Within GGA-PBE, LaFe₂P₂ in No. 139 is found to have a formation energy of -1.00 eV per atom. rutile HfO₂ was studied in MS2 (remark: doubtful: it includes the strain energy of another functional's geometry), where its formation energy equals -3.48 eV per atom. Measurements on HfO2 (P21/c) find a formation enthalpy of -1145 kJ/mol (298 K, Barin thermochemical tables). Within PBEsol+D3(BJ), MgGeO₃ in No. 8 (remark: doubtful: it includes the strain energy of another functional's geometry) is found to have a formation energy of -2.05 eV per atom. In experiments on MgGeO3 (phase not stated), the formation enthalpy is -1208.3 kJ/mol (298 K). Within PET-OMAD-S (machine-learned potential), ordered PbS₀.₉Se₀.₁ in No. 12 is found to have a formation energy of -0.55 eV per atom. Within PET-OMat-S (machine-learned potential), InGaSbAs in Pmm2 is found to have a formation energy of -0.17 eV per atom. Y₃Sc₄N₇ in No. 12 (C2/m ordering, 43% unlike pairs) was studied in r2SCAN meta-GGA, where its formation energy equals -2.08 eV per atom. AlVO₄ in No. 88 was studied in GGA-PBEsol, where its formation energy equals -2.51 eV per atom. In5P2As2Sb in I-4m2 was studied in r²SCAN+rVV10 (remark: doubtful: it includes the strain energy of another functional's geometry), where its formation energy equals -0.30 eV per atom. Within GGA-PBE, ordered Hf₀.₄Zr₀.₆Se₂ in No. 166 is found to have a formation energy of -1.02 eV per atom. Zr₄GaAlC₂ in No. 187 was studied in GGA-PBE, where its formation energy equals -0.75 eV per atom. ordered AlP₀.₈₇₅As₀.₁₂₅ in No. 8 was studied in r2SCAN meta-GGA, where its formation energy equals -0.73 eV per atom. LiBeAs in P4/nmm was studied in WC, where its formation energy equals -0.49 eV per atom. Within DFT-LDA, Hg₂GaAlO₄ in No. 164 (remark: doubtful: it includes the strain energy of another functional's geometry) is found to have a formation energy of -1.75 eV per atom. PbSi₃Ge₄ in No. 156 was studied in GGA-PBEsol, where its formation energy equals 0.15 eV per atom. Within MS2, Ga3AlNAs3 in Pm (remark: doubtful: it includes the strain energy of another functional's geometry) is found to have a formation energy of -0.34 eV per atom. Within GGA-PBE, Ba₂HgTeO₆ in No. 225 (remark: doubtful: it includes the strain energy of another functional's geometry) is found to have a formation energy of -1.63 eV per atom.